PBE+D4 predicts that InGa3Al2N6 [P3m1] (+0.75% biaxial strain in the (0001) plane) has a theoretical smallest direct gap of 1.106 eV.
PBE0@PBE gives InGa3O6 [Cm] a theoretical smallest direct gap of 3.606 eV. In experiments on In0.5Ga1.5O3 (alloy, monoclinic beta-Ga2O3 type (dominant), C2/m), the band gap is 4.55 eV (film).
rVV10 predicts that an ultrathin sheet of ordered Hf₀.₅Zr₀.₅Se₂ (+1% uniaxial strain along the shortest lattice vector) has a theoretical smallest direct gap of 0.382 eV.
LAK predicts that titanium orthosilicate [#3] ((100) plane strained biaxially by +3%) has a theoretical smallest direct gap of 4.480 eV.
HSE06@PBE predicts that corundum-type In2O3 [R-3c] has a theoretical smallest direct gap of 2.695 eV. Experimentally, In2O3 (Ia-3) has an optical gap of 3.75 eV (undoped).
DFT-HSE06 predicts that SnTiPb₂O₆ [#25] has a theoretical smallest direct gap of 3.095 eV.
DFT (LDA) predicts that PbCsClBr₂ [#123] (at 1.5 gigapascals) has a theoretical smallest direct gap of 1.412 eV. When PbCsClBr2 (alloy, Pnma) at ambient pressure is measured, the band gap is 2.59 eV.
DFT-PBEsol predicts that GeSi₂O₆ [#21] ((100) in-plane biaxial strain of +2%, no out-of-plane cell relaxation) has a theoretical smallest direct gap of 4.156 eV.
DFT-PBEsol predicts that LiNbO3-type ZnSnO3 [R3c] has a theoretical smallest direct gap of 1.254 eV. When it is measured, the band gap is 3.4 eV.
HSE03 predicts that GeSn3O8 [C2/m] has a theoretical smallest direct gap of 2.097 eV.
GW (G0W0 from PBE) gives hexagonal lanthanum chloride [#176] a theoretical smallest direct gap of 7.271 eV. In experiments on LaCl3 (P63/m), the band gap is 7.0 eV.
GFN1-xTB (tight binding) predicts that 27R-silicon carbide (uniaxial ε_[11-20] = +1.6%, ε⊥ = 0) has a theoretical smallest direct gap of 3.105 eV. Experiment gives unstrained SiC (cubic, F-43m) a smallest direct gap of 6.0 eV (300 K).